Calculated properties

When Na₉Ni₅Sn₅O₁₉ (space group P1) is calculated with r²SCAN+U, the V/N is 11 Å^3/atom.

We ran DFT (r2SCAN) on Rb₇Cu₅Nb₄O₄Te₁₂ (space group P4₂/mcm) and found that its V/N is 34 Å^3/atom.

When Sn₃O₂I₂ (space group Pnma) is calculated with r²SCAN+rVV10, the V/N is 27 Å^3/atom.

We ran DFT (PBEsol) on Al₂SnSe₄ (space group Cccm) and found that its V/N is 25 Å^3/atom.

We ran DFT (r2SCAN) on LiNiSn (space group P6₃/mmc) and found that its V/N is 15 Å^3/atom.

When V4WMo3O22 (space group Cc) is calculated with DFT (r2SCAN), the V/N is 13 Å^3/atom.

We ran r²SCAN+rVV10 on CsNb₂Ge₂As₂ (space group I4/mmm) and found that its V/N is 21 Å^3/atom.

When Bi₂ZnV₂O₉ (space group Cmc2₁) is calculated with r²SCAN+rVV10, the V/N is 13 Å^3/atom.

We ran HSE06+D3 on Cs₂KTlW₂S₈ (space group Pmc2₁) and found that its V/N is 29 Å^3/atom.

When Sr₄U₂O₉ (space group P2₁/c) is calculated with r²SCAN+U, the V/N is 16 Å^3/atom.

When Cs₂HgSnSe₄ (space group P-1) is calculated with r²SCAN+rVV10, the V/N is 36 Å^3/atom.

In experiments on AgAuF4 (I4/mcm), the volume is 15.12 Å³/atom (diffraction). When AgAuF₄ (space group Cmc2₁) is calculated with r²SCAN+rVV10, the V/N is 15 Å^3/atom.